When SrBi2Nb2O9 (Cmc2_1) is calculated with HSE06, the enthalpy of formation is -2.32 eV atom⁻¹.
When gillespite I (BaFeSi4O10) is calculated with r²SCANh, the atomic volume is 14.3 Å³ per atom. When it is measured, the volume is 14.19 Å³/atom (diffraction).
We ran r²SCAN with spin-orbit coupling, by independent particles and with the shift to HSE06's gap, where absorption reaches 1 per μm on zincblende BeTe (at the r²SCAN equilibrium geometry) (remark: by direct transitions alone, 1.76 eV above the indirect gap) and found that its theoretical optical band gap is 4.16 eV. As measured, it has a band gap of 2.8 eV.
We ran revPBE+D3 on wolframite NiWO4 (remark: D3 may have made this false) and found that its theoretical minimum direct band gap is 1.29 eV. When NiWO4 (P2/c) is measured, the smallest direct gap is 3.0 eV (nanostructure, UV-Vis-NIR absorbance).
We ran PBE+D3 on rocksalt YbS (remark: without LO-TO splitting) and found that its maximum zone-center phonon frequency (no LO-TO splitting) is 239 cm^-1. Experimentally, it has a zone-centre TO phonon of 199 cm⁻¹ (IR).
When Cs2Hg3S4 (Ibam) is calculated with r²SCAN-L, the lattice constant a is 6.319 Å, the lattice parameter b is 11.799 Å and the lattice parameter c is 14.540 Å. As measured, it has a = 6.278, b = 11.601, c = 14.431 Å (293 K, diffraction, on the paper's own axes).
We ran r2SCAN on K2CuNbS4 (Fddd) and found that its enthalpy of formation is -1.24 eV atom⁻¹.
When CaB3O3(OH)5·4H2O (P21/c) is calculated with optB88-vdW (remark: it relaxed far from the starting structure), the C33 is 53.4 GPa, the C44 is 26.2 GPa and the C66 is 15.7 GPa.
We ran r²SCAN+D4 on garnet-type Co3Al2Si3O12 and found that its enthalpy of formation is -2.56 eV atom⁻¹.
We ran vdW-DF3-opt2 on zincblende CdTe (F-43m) and found that its lattice constant a is 6.542 Å. Experimentally, it has a = 6.481 Å.
We ran vdW-DF2 on RbFeMo2O8 (P-3m1) (remark: without LO-TO splitting) and found that its maximum zone-center phonon frequency (no LO-TO splitting) is 891 cm^-1.
We ran optB88-vdW on Nd4InSbS9 (P4_32_12) and found that its lattice constant a is 10.175 Å and its lattice parameter c is 28.082 Å. Measurements on Nd4InSbS9 (P43212) find a = 10.072, c = 27.829 Å (293 K, diffraction).
When tremolite Ca2Mg5Si8O22(OH)2 is calculated with HSE06+D3, the static εr is 6.4. Experimentally, it has a static permittivity of 7.6 (tremolite).
We ran PET-OMat, Reuss's bound at 300 K, on a structure that the potential relaxed and DFT didn't on andradite (Ca3Fe2Si3O12) and found that its bulk modulus B0 is 131 GPa. As measured, it has a bulk modulus of 158.8 GPa (andradite, 298 K).
When chalcopyrite CuFeS2 is calculated with HSEsol, the atomic volume is 17.9 Å³ per atom. In the lab, CuFeS2 (I-42d) shows a volume of 18.22 Å³/atom (diffraction).
We ran vdW-DF3-opt2 on VMoO5 (P4/n) and found that its enthalpy of formation is -2.27 eV atom⁻¹.
When Ba2InSbSe5 (Cmc21) is calculated with rev-vdW-DF2, the atomic volume is 30.0 Å³ per atom. Measurements on Ba2InSbSe5 (Cmc21) find a volume of 29.56 Å³/atom (153 K, diffraction).
We ran r²SCANh on beta-GeS2 and found that its lattice constant a is 6.775 Å, its lattice parameter b is 16.276 Å, its lattice parameter c is 12.177 Å and its angle β between lattice vectors a and c is 90.95 degrees. When it is measured, a = 6.695, b = 16.037, c = 11.423 Å (monoclinic layered, single crystal, 300 K, single-crystal X-ray diffraction, on the paper's own axes).
When berthierite (FeSb2S4) (Pnma) is calculated with RPBE, the enthalpy of formation is -0.17 eV atom⁻¹. When it is measured, the formation enthalpy is -256.2 kJ/mol (298.15 K, critical compilation of equilibrium and calorimetric data).
We ran vdW-DF3-opt2 on CaWO4 (I41/a) and found that its lattice constant a is 5.237 Å and its lattice parameter c is 11.314 Å. As measured, it has a = 5.243, c = 11.376 Å (scheelite, single crystal, single-crystal X-ray diffraction).
When C14 TiCr2 (P63/mmc) is calculated with rVV10, the magnetization M is 0.00 μB/atom.
When CsH2PO4 (P2_1/m) is calculated with r²SCAN, Reuss's bound, as under hydrostatic pressure, the bulk modulus B0 is 22 GPa.
We ran optB86b-vdW on TlBiTe2 (R-3m) and found that its lattice constant a is 4.540 Å and its lattice parameter c is 23.489 Å. Measurements on it find a = 4.526, c = 23.116 Å (CsCl2I type).
We ran HSE06 on rock-salt ThN (Fm-3m) and found that its lattice constant a is 5.144 Å. As measured, it has a = 5.167 Å (X-ray diffraction).
We ran optB86b-vdW on Li2SiO3 (Cmc2_1) and found that its theoretical minimum direct band gap is 5.59 eV.
We ran rev-vdW-DF2 on ZnTe (F-43m) and found that its enthalpy of formation is -0.42 eV atom⁻¹. Measurements on it find a formation enthalpy of -120.5 kJ/mol (zincblende, 298 K).
We ran PBEsol on Pb2MnO4 (P-42_1c) and found that its Mn spin moment is 2.29 Bohr magnetons.
We ran vdW-DF2 on MnBr2 (P-3m1) and found that its Mn spin moment is 4.43 Bohr magnetons. As measured, it has an ordered moment of 5 μB (CdI2 type, for Mn).
We ran r2SCAN on B2 HfRu (Pm-3m) and found that its enthalpy of formation is -0.86 eV atom⁻¹. As measured, it has a formation enthalpy of -183.6 kJ/mol (calorimetry).
We ran r²SCAN0 on rocksalt NaCl (Fm-3m) and found that its enthalpy of formation is -2.13 eV atom⁻¹. When NaCl (Fm-3m) is measured, the formation enthalpy is -411 kJ/mol (298 K, bomb calorimetry).
We ran RPBE on Mg48Si34O85(OH)62 (Pm) and found that its shear modulus (isotropic average) is 31.9 GPa, its Young's modulus (isotropic average) is 78.6 GPa, its ν_iso is 0.231, its C11 is 42.4 GPa, its C12 is 6.7 GPa and its C13 is 9.2 GPa.
We ran RPBE on L21 Ru2MnSi and found that its lattice constant a is 5.944 Å. As measured, it has a = 5.887 Å (L21, 298 K).